When a two-dimensional crystal of InGaSe₂ is calculated with HSE06@PBE, the computed band gap is 2.49 eV. We ran r2SCAN on MgMnTe₂ (No. 115) (+1.2% uniaxial strain along [001]) and found that its computed band gap is 2.56 eV. When SnMoSe₃Te (No. 156) is calculated with LDA, the computed band gap is 0.00 eV. When NbSnS₃Se (No. 156) (on the lattice of VSnS3Se) is calculated with PBEsol, the computed band gap is 0.00 eV. When MnNiTi₂O₆ (No. 146) (+2.25% shear strain between [11-20] and [0001]) is calculated with PBE, the computed band gap is 0.33 eV. When Ag₂TiWO₆ (No. 146) (at 6 GPa) is calculated with PBE, the computed band gap is 1.99 eV. We ran GW (G0W0@PBE) on LaCuOTe (P4/nmm) and found that its computed band gap is 2.41 eV. When it is measured, the band gap is 2.29 eV (powder, 293 K, diffuse reflectance). When CrGeO3 (R-3) is calculated with HSE06, the computed band gap is 1.73 eV. We ran vdW-DF-C09 on Cs₂FBr (No. 127) and found that its computed band gap is 4.37 eV. We ran PBE0@PBE on WMoSe₄ (No. 187) and found that its computed band gap is 2.01 eV. Experiment gives Mo0.5W0.5Se2 (monolayer, P63/mmc) an optical gap of 1.65 eV (monolayer, 12 K, photoluminescence). When rock-salt lithium chloride (+2.4% biaxial strain in the (110) plane, other dimensions held) is calculated with GW (G0W0@PBE), the computed band gap is 8.86 eV. As measured, unstrained LiCl (Fm-3m) has a band gap of 9.4 eV. When cubic strontium titanate (started as Pm-3m) is calculated with PBE0, the computed band gap is 4.00 eV. As measured, it has a band gap of 3.25 eV (cubic perovskite).